First-principles data

- trigonal InNa3Cl6: HISS calculated widest gap near the Fermi level 6.231 eV, calculated gap between filled and empty levels 6.231 eV
- hexagonal BiInNi3 in P-6m2, hexagonal, (11-20) surface, t_film = 4.3 Å: DFT (r2SCAN) density of states within about 0.2 eV of the Fermi level 0.835 states/eV per atom
- trigonal CuCaAs in P31m, trigonal, neutral Cu-on-As antisite defect (next to 3 Ca and 6 Cu), relative to the pure elements, supercell of 27 atoms: DFT (LDA) (remark: doubtful: it includes the strain energy of another functional's geometry) formation energy 2.19 eV
- hexagonal ZnV2N in P6_3/mmc, hexagonal, (10-10) surface, t_film = 5.0 Å: HISS density of states within about 0.2 eV of the Fermi level 0.379 states/eV per atom
- orthorhombic SnSr2O4 in Cmce, orthorhombic, In on the Sn site, substitution level 1/4: B1WC calculated widest gap near the Fermi level 3.440 eV, calculated gap between filled and empty levels 0.000 eV, net spin moment of the cell 1 μB, largest spin moment on one atom 0.188 μB [experimental value: undoped SnSr2O4 (Cmce): optical gap 4.6 eV (roughly, at an unstated temperature, by optical absorption)]
- orthorhombic AgMgSr in Pnma, orthorhombic, (001) surface, t_film = 8.8 Å: HSEsol (remark: doubtful: it includes the strain energy of another functional's geometry) surface energy 0.69 J/m2
- monoclinic Sb2TeSe2 in C2/m, monoclinic: r²SCAN+D3(BJ) bulk modulus 31 GPa
- hexagonal NpB2 in P6/mmm, hexagonal, neutral B vacancy, 24-atom supercell: DFT (LDA) density of states within about 0.4 eV of the Fermi level 1.192 states/eV per atom, net spin moment of the cell 0.002 μB, largest spin moment on one atom 1.192 μB
- TaSn2S3Se3 in P3m1, neutral Ta vacancy, 36-atom cell: DFT (r2SCAN) density of states within about 0.4 eV of the Fermi level 0.164 states/eV per atom
- cubic SnCoMnTi in F-43m, cubic: DFT (r2SCAN) volume 13.7 Å³/atom
- cubic InYb3C in Pm-3m, cubic, Sn on the In site, substitution level 1/8: DFT (r2SCAN) substitution energy -0.98 eV
- orthorhombic CoScH3 in Cmcm, orthorhombic: DFT (r2SCAN) (remark: without LO-TO splitting) highest zone-center phonon 1802 cm-1
- orthorhombic Ag5Pd3 in Cmmm, orthorhombic, In on the Ag site (site 2 of 3), substitution level 1/20: hybrid DFT (HSE06) density of states within about 0.4 eV of the Fermi level 0.234 states/eV per atom
- monoclinic GaAlNi8Zr4Sb2 in C2/m, monoclinic: SevenNet-l3i5 (machine-learned potential) transverse speed of sound in a polycrystal 2.321 km/s, elastic Debye temperature 312.7 K
- WTa4Se10, Nb on the Ta site (site 4 of 4) in a sheet, substitution level 1/8: hybrid DFT (HSE06) density of states within about 0.4 eV of the Fermi level 0.278 states/eV per atom
- tetragonal HgGeSb2 in I-42d, tetragonal, (110) surface, t_film = 9.0 Å: r²SCAN+SOC electron affinity 4.54 eV
- Zn3Ta2O8 in C2/c, Hg substituting for Zn (site 2 of 2), 1 in 6: hybrid DFT (HSE06) calculated widest gap near the Fermi level 4.555 eV, calculated gap between filled and empty levels 4.555 eV [experimental value: undoped Zn3Ta2O8 (C2/c): band gap 4.5 eV (powder, UV-Vis diffuse reflectance)]
- orthorhombic ZnPdLa in Pnma, orthorhombic: PET-MAD-S 1.6 (machine-learned potential) bulk modulus 70 GPa
- cubic RuMgBa2O6 in Fm-3m, cubic: hybrid DFT (HSE06) (remark: not the ground state; doubtful: the run may have ended in a false, metastable or unconverged electronic or spin state) density of states within about 0.4 eV of the Fermi level 0.296 states/eV per atom, spin polarisation near the Fermi level 99.64 %
- monoclinic GaIn4PAs4 in Cm, monoclinic: HLE16 hole mass (harmonic mean over directions) 0.071 m_e
- PuOI in P4/nmm: DFT-PBEsol volume 23.9 Å³/atom [experimental value: volume 24.97 Å³/atom (diffraction)]
- tetragonal NaCsSe in P4/nmm, tetragonal, Hg on the Na site, substitution level 1/8: DFT (r2SCAN) substitution energy 2.17 eV
- rhombohedral SiSbTe3 in R-3, rhombohedral, ultrathin sheet, layer count 2: HSE06+D3 calculated band gap 1.28 eV [experimental value: bulk SiSbTe3 (R-3): band gap 0.6 eV (powder, optical absorption edge)]
- Ti2W in I4/mmm, (110) surface, 6.8 Å film: optB88-vdW density of states within about 0.2 eV of the Fermi level 1.691 states/eV per atom